Simulation summary

Crystal; Symmetry; Theory; Result; expt.
GdLi₂NO₃Si; Cm, no. 8; r²SCAN; "mass density 5.25 g/cm^3; signed distance to the hull of all other phases (positive above) 80 meV per atom; cohesive energy E_c 5.64 eV/atom"; -
Bi₂S₃; R3̄m, no. 166; HSE06+D3; mean atomic volume 27.0 Å3/atom; Bi2S3 (Pnma): volume = 24.91 Å³/atom (diffraction)